{"compound": "trigonal YOF", "method": "r2SCAN+rVV10", "minimum CB to CB+1 separation ΔE_min around the CBM [eV]": 1.53, "minimum splitting between the top two valence bands near the VBM [eV]": 0.37, "energy separation between the CBM and the opposite-spin conduction band edge [eV]": 0.00, "splitting between the spin-up and spin-down valence band maxima [eV]": 0.00}
{"compound": "Cs1 P2 Ru2", "space_group": "No. 139", "method": "r2SCAN+rVV10", "V/N [Å^3/atom]": 22.4}
{"compound": "PbO2", "space_group": "Pnma", "method": "r²SCAN", "magnetic moment per atom [μ_B/atom]": 0.00}
{"compound": "PtP2S6", "space_group": "C2", "method": "vdW-DF3-opt2", "magnetic moment per atom [μ_B/atom]": 0.00}
{"compound": "Al3 Ga1 Ir4", "space_group": "No. 139", "method": "r²SCAN", "formation enthalpy [eV/atom]": -0.88}
{"compound": "Li1 Mg1 O12 Ta4", "space_group": "No. 47", "method": "r²SCAN", "V/N [Å^3/atom]": 11.7}
{"compound": "Ag3IBr2", "space_group": "Immm", "system": "ion: Ag, by: vacancy", "method": "the learned potential PET-MAD (on structures that it relaxed and DFT didn't)", "silver vacancy migration energy Em (machine-learning interatomic potential) [eV]": 0.12, "Ag vacancy migration barrier for 3D diffusion (machine-learning potential) [eV]": 0.20}
{"compound": "SiO2 in the CHA framework with CH2 at 12 bridging sites", "method": "Our DFT code (PBE-D3)", "real part of the refractive index": 1.526, "εs": 3.31, "density (calc.) [g cm⁻³]": 1.43}
{"compound": "Pr2Co2B2Cl", "space_group": "P-4m2", "method": "r²SCAN", "remark": "4f levels left out", "computed bandgap [eV]": 0.00}
{"compound": "orthorhombic CsCaI3", "space_group": "Pnma", "method": "HSE", "computed bandgap [eV]": 5.07}
{"compound": "crystal of GaP with zinc doping of 10^19.6 per cm³, thermally annealed at 500 °C following 700 °C growth at anion share 0.2 under hydrogen at 10^−2 bar", "method": "VASP (PBEsol with hybrid band edges)", "log₁₀(p/cm⁻³)": 18.41, "compensating charge density (log10 of the value in cm⁻³)": 19.11, "supersaturation in energy terms [eV]": 0.181}
{"compound": "B- and P-doped SiGe (6% Ge, [B] = 10^20.63 cm⁻³, [P] = 10^20.3 cm⁻³) grown at 900 °C", "method": "VASP (PBEsol with hybrid band edges)", "log₁₀(p/cm⁻³)": 20.35, "compensating charge density (log10 of the value in cm⁻³)": 20.17, "solid solubility as log10(atoms/cm³)": 18.84, "supersaturation in energy terms [eV]": 0.574}
{"compound": "Al1 Ru4 Si3", "space_group": "No. 146", "method": "r²SCAN", "magnetic moment per atom [μ_B/atom]": 0.00}
{"compound": "Bi2 Br3 Cl3", "space_group": "No. 143", "method": "HSE06+D3", "computed direct band gap [eV]": 4.26, "volumetric mass density [g cm⁻³]": 5.58, "decomposition energy ΔEd (compound minus competing phases) [meV atom⁻¹]": 20}
{"compound": "Nb1 P1 Ru1", "space_group": "No. 62", "system": "(2 1 0) surface plane", "method": "RPBE", "adsorption energy of intact N2 (RPBE) [eV]": -0.41}
{"compound": "Ac1 Ru1 Si1", "space_group": "No. 129", "method": "r²SCAN", "magnetic moment per atom [μ_B/atom]": 0.00}
{"compound": "RbBaPt4", "space_group": "F-43m", "method": "GGA-PBE", "formation enthalpy [eV/atom]": -0.46}
{"compound": "1-micron-thick Ga4AsP3 with 1E15/cm³ doping", "method": "VASP (mBJ)", "VBR [V]": 51.6, "electric field at αp = 10⁴ cm⁻¹ [MV/cm]": 0.496}
{"compound": "Ag2CdIn2S5", "space_group": "P21", "method": "DD-RSH-CAM with spin-orbit coupling", "computed DD-RSH-CAM minimum direct gap minus fundamental gap [eV]": 0.00}
{"compound": "PbFCl-type CaBrF", "space_group": "No. 129", "method": "r²SCAN", "ε∞ (r2SCAN)": 3.00}
{"compound": "zinc-blende ZnSe", "experiment": "volume = 22.55 Å³/atom (diffraction)", "method": "r2SCAN+rVV10", "V/N [Å^3/atom]": 22.4}
{"compound": "C40 CrSi2", "space_group": "P6222", "experiment": "volume = 12.02 Å³/atom (diffraction)", "method": "r²SCAN", "V/N [Å^3/atom]": 11.6}
{"compound": "La2GeCl2", "space_group": "R-3m", "method": "r2SCAN+rVV10", "magnetic moment per atom [μ_B/atom]": 0.00}
{"compound": "Cl8 Ir1 Pt1", "space_group": "No. 12", "method": "r2SCAN+rVV10", "magnetic moment per atom [μ_B/atom]": 0.00}
{"compound": "F6 Hg2 Pb1", "space_group": "No. 71", "method": "HSE", "computed bandgap [eV]": 3.35}
{"compound": "Si: the Si(001) surface with 1 Cl and 2 H added, structure afbcf9", "method": "Our DFT code (PBEsol)", "energy relative to the starting structure [eV]": -5.91}
{"compound": "LaRu2Ge2", "space_group": "I4/mmm", "method": "r²SCAN", "volumetric mass density [g cm⁻³]": 8.58, "decomposition energy ΔEd (compound minus competing phases) [meV atom⁻¹]": -133, "atomization energy per atom [eV/atom]": 5.59, "total DOS at the Fermi energy [per eV per atom]": 0.38}
{"compound": "tetradymite-type Bi2Te2Se", "method": "r2SCAN+D4", "magnetic moment per atom [μ_B/atom]": 0.00}
{"compound": "As4 Cl1 K1 O6", "space_group": "No. 42", "system": "(0 1 0) surface plane", "method": "band alignment in G0W0 (on r2SCAN's bands)", "E_vac − E_VBM at the G0W0 level [eV]": 5.61, "EA (G0W0, most stable surface) [eV]": 1.42}
{"compound": "Ba4Pd3As3", "space_group": "Amm2", "system": "(001) surface", "method": "r²SCAN", "γ_surf [J/m^2]": 0.31}
{"compound": "chalcopyrite CuBSe2", "space_group": "I-42d", "method": "r²SCAN", "formation enthalpy [eV/atom]": -0.19}
{"compound": "Hf1 Li2 O3", "space_group": "No. 15", "experiment": "formation enthalpy = -1774 kJ/mol (monoclinic, 298 K)", "method": "HSE", "formation enthalpy [eV/atom]": -2.87}